DFT results

| compound | symmetry | system | theory | remark | ionization energy [eV] | measured |
|---|---|---|---|---|---|---|
| (100)-oriented cotunnite-type BaH2 surface | - | film thickness 13.3 Å | vdW-DF-cx | - | 4.47 | - |
| (001)-oriented ReCsN2F2 surface | C2/c, No. 15 | film thickness 9.2 Å | GGA-PBEsol | - | 5.25 | - |
| MoWO6 | Pm, No. 6 | 2D form, layer number N = 1 | SCAN | doubtful | 8.61 | - |
| Pt2HfSe6 | C2/m, No. 12 | 2D form, 2 monolayers | LDA | - | 5.45 | - |
| PbTe | P63/mmc | (010) surface, 7.7 Å film | r²SCAN | - | 4.98 | PbTe (Fm-3m): ionisation energy 5 eV (photoemission threshold) |
| NiO8Cl2 | R-3 | sheet, 1 layer | rev-vdW-DF2 | - | 8.11 | - |
| ScCu3In2O6 | C2/m | (010) surface, 14.8 Å film | HSE06 | - | 4.79 | - |
| SbBr3 | C2/m | sheet, 1 layer | HSE06@PBE | - | 7.14 | - |
| Cd2Zn3S3Se2 | R3m | (11-20) surface, 7.9 Å film | LDA | - | 6.18 | - |
| orthorhombic GeSe | - | 2D form, 3 monolayers | LDA | - | 4.97 | GeSe (orthorhombic (GeS-type, Pnma)): ionisation energy 5.47 eV (photoemission) |
| (0001)-oriented Al2ScN3 surface | P-3m1, No. 164 | film thickness 12.7 Å | HSE06 | - | 4.85 | - |
| (10-11)-oriented Mg3P2 surface | P-3m1, No. 164 | film thickness 12.5 Å | HSE06 | - | 6.02 | - |
| MgO | Fm-3m | (001) surface, 12.6 Å film | r²SCAN | - | 5.45 | MgO (Fm-3m): ionisation energy 6.7 eV (MIES) |
| (110)-oriented rock-salt LiCl surface | - | film thickness 3.6 Å | r²SCAN | - | 7.33 | - |
| (010)-oriented Ti2HfSi3C6 surface | Cm, No. 8 | film thickness 14.5 Å | GGA-PBEsol | - | 4.25 | - |
| MgCdZn2O4 | Amm2 | (010) surface, 7.8 Å film | GGA-PBEsol | - | 5.56 | - |